First-principles data

formula	space group	case	measured	theory	remark	computed Eg [eV]
lanthanum magnesium iodide LaMg2I7	C2/m	-	-	r2SCAN+rVV10	-	2.28
BaPtH2	P4/mmm	-	-	r2SCAN	-	0.00
hexagonal BaCl2	-	-	-	HSE06	-	5.86
cesium lithium yttrium bromide Cs2LiYBr6	Fm-3m	-	band gap = 5.7 eV	DD-r2SCANH with spin-orbit coupling	-	6.69
mercury scandium iodide HgScI5	I-4	-	-	HSE06	-	2.06
sodium calcium aluminum hydride NaCaAlH6	F-43m	-	-	HSE06	-	3.21
potassium gallium selenide KGaSe2	I4/mcm	-	-	HSE06	-	3.00
lithium zinc iodide LiZnI5	C2	-	-	HSE06	-	1.91
Li-Tb-Bi compound Li3TbBi2	P-3m1	-	-	r2SCAN	4f levels left out	0.00
B2 H2 Na2 O5	P2/c	-	-	HSE06	-	6.38
Mg-Ga compound Mg3Ga	Pm-3m	-	-	PBE	-	0.00
Li-Pb compound Li3Pb2	P4/mmm	-	-	r2SCAN	-	0.00
PbHf2O5	Amm2	-	-	HSE06	-	3.68
potassium lithium niobium oxide K2LiNbO4	P21	-	-	DD-r2SCANH with spin-orbit coupling	-	8.07
Br4 Cd5 Sb2	I-4	-	-	HSE06	-	1.57
O3 Sb2	Fd-3m	-	optical gap = 4.0 eV (roughly, for indirect transitions, at an unstated temperature, by optical measurements)	DD-r2SCANH with spin-orbit coupling	-	5.11
KIO3	R3c	-	KIO3 (P1): optical gap = 4.02 eV (single crystal, 298 K, optical absorption edge)	r2SCAN	-	3.32
manganese zinc arsenide Mn2ZnAs2	P-4m2	-	-	HSE06	-	0.37
Cs1 F1 Na1 O3 P1	P21/m	-	-	r2SCAN	-	5.22
Al1 Br1 S1	Pnma	-	-	HSE06	-	3.73
Ac1 Na1 Po2	R-3m	-	-	DD-RSH-CAM with spin-orbit coupling	-	1.56
Ge3 Li4 Te6	C2	-	-	r2SCAN+rVV10	-	0.75
Sc3P2	Pnma	-	-	r2SCAN	-	0.00
potassium sodium aluminum arsenide K2NaAlAs2	Ibam	-	-	DD-r2SCANH with spin-orbit coupling	-	2.51
lithium scandium aluminum germanide Li3Sc3AlGe2	P-62m	-	-	r2SCAN	-	0.00
Ge1 Na2 S4 Zn1	I-4	-	-	HSE06	-	3.65
chalcopyrite ZnSnAs2	I-42d	start: r²SCAN	band gap = 0.73 eV (chalcopyrite, 300 K)	GW (G0W0 from r2SCAN)	-	0.61
sodium magnesium tin telluride Na2MgSnTe4	I-42m	-	-	an optimally tuned hybrid with spin-orbit coupling	-	1.51
C3 Cl2 Nb6 P2	P-3m1	-	-	r2SCAN+rVV10	-	0.00
calcium hafnium selenide CaHf2Se4	P2/m	-	-	r2SCAN+rVV10	-	0.00
Br1 H1 Se1 Sr1	C2/m	-	-	optB86b-vdW	-	3.12
O12 Rb4 Sb1 Ta3	R-3m	-	-	r2SCAN	-	3.81